[PET-OMat-S (machine-learned potential)] SnSi4C (Imm2) (remark: without LO-TO splitting): highest zone-center phonon frequency = 545 cm-1
[LDA] HgMnSe₂ (No. 166): density of states within about 0.2 eV of the Fermi level = 0.370 states/eV per atom, mean Fermi velocity = 3.410 10⁵ m/s, spin polarisation near the Fermi level = -21.95 %, largest spin moment on one atom = 3.006 μB
[LDA] AgCl₆IrTl₂ (No. 164): mean electron effective mass = 1.01 m_e
[GGA-PBEsol] Ni₃Sn (No. 139), -3% biaxial strain in the (110) plane, other dimensions held (remark: without LO-TO splitting): highest zone-center phonon frequency = 300 cm-1
[r²SCAN+D3(BJ)] S₂Sn (No. 166), +4.5% uniaxial strain along [1-100], other dimensions held: lowest optical phonon at the zone centre (negative if imaginary) = 20.77 cm⁻¹
[GGA-PBEsol] Al₄BSb₅ (No. 160) (remark: without LO-TO splitting): highest zone-center phonon frequency = 543 cm-1
[r²SCAN] BiHgP (No. 160) (remark: doubtful: it relaxed to a cell whose proportions differ from the given one's by over 8%; without LO-TO splitting): highest zone-center phonon frequency = 297 cm-1
[GGA-PBEsol] fluorite-type SrCl2 (Fm-3m), -4.5% biaxial strain in the (001) plane: lowest optical phonon at the zone centre (negative if imaginary) = 161.5 cm⁻¹, mean lattice thermal conductivity at 300 K = 4.301 W/(m K), lattice thermal conductivity across the c axis at 300 K = 4.474 W/(m K), lattice thermal conductivity along the c axis at 300 K = 3.957 W/(m K), mean lattice thermal conductivity at 300 K with a single isotope of each element = 4.344 W/(m K); vs expt.: unstrained SrCl2 (Fm-3m): thermal conductivity = 2.2074 W/(m K) (ceramic, 299.01 K, 99% dense, hot pressed with 3 vol% TiO2, corrected for radiation and TiO2, radial heat flow), thermal conductivity = 2.3 W/(m K) (300 K), thermal conductivity = 2.11 W/(m K) (ceramic, 300 K, hot-pressed, impure, corrected for 3 vol% TiO2 opacifier)
[r²SCAN] Mg2Zn4Se5Te (P3): mean electron effective mass = 0.15 m_e
[WC] KRhF6 (R-3): net magnetic moment = 0.25 μB/atom
[MACE-MPA-0 (machine-learned potential)] Ag₂Cs₂HfS₄ (No. 21): volume = 30.6 Å³/atom
[GGA-PBEsol] Al₂CaMg₂Se₆ (No. 1) (remark: without LO-TO splitting): highest zone-center phonon frequency = 376 cm-1
[HSE] Ba2AlGa3Te8 (P-42m): formation energy = -0.98 eV/atom
[GGA-PBEsol] c-In₂O₃, +1.2% biaxial strain in the (001) plane: lowest optical phonon at the zone centre (negative if imaginary) = 95.09 cm⁻¹
[r²SCAN+D4] BrCsF₂ (No. 58), at 2 GPa (remark: without LO-TO splitting): highest zone-center phonon frequency = 450 cm-1
[HSE03] ZrZnCuIn (F-43m) (remark: without LO-TO splitting): highest zone-center phonon frequency = 188 cm-1
[PET-OMat-S (machine-learned potential)] ordered Zr₀.₂₅Ti₀.₇₅B (No. 25): lowest optical phonon at the zone centre (negative if imaginary) = 154.0 cm⁻¹
[r²SCAN] ordered Ta₁.₅Nb₀.₅C (No. 6): calculated band gap = 0.00 eV
[r²SCAN+rVV10] As₂HfNi₂ (No. 164): density of states within about 0.2 eV of the Fermi level = 0.539 states/eV per atom
[PET-OMat-S (machine-learned potential)] B₂Cr (No. 194): lowest optical phonon at the zone centre (negative if imaginary) = 152.6 cm⁻¹
[PBEsol0] In₂N₅Sc₂Y (No. 160): lowest optical phonon at the zone centre (negative if imaginary) = 83.83 cm⁻¹
[GGA-PBEsol] CaPtSiGe2 (I4mm), -1.2% biaxial strain in the (110) plane: density of states within about 0.2 eV of the Fermi level = 0.316 states/eV per atom, energy relative to the unstrained cell = 2.148 meV/atom, mean in-plane stress, positive in tension = -1.567 GPa
[HSE] MnRuZn₄ (No. 123) (remark: doubtful: the cell isn't fully relaxed): calculated band gap = 0.00 eV
[PBEsol+D4] Cs₂Li₄PSb (No. 25): formation energy = -0.54 eV/atom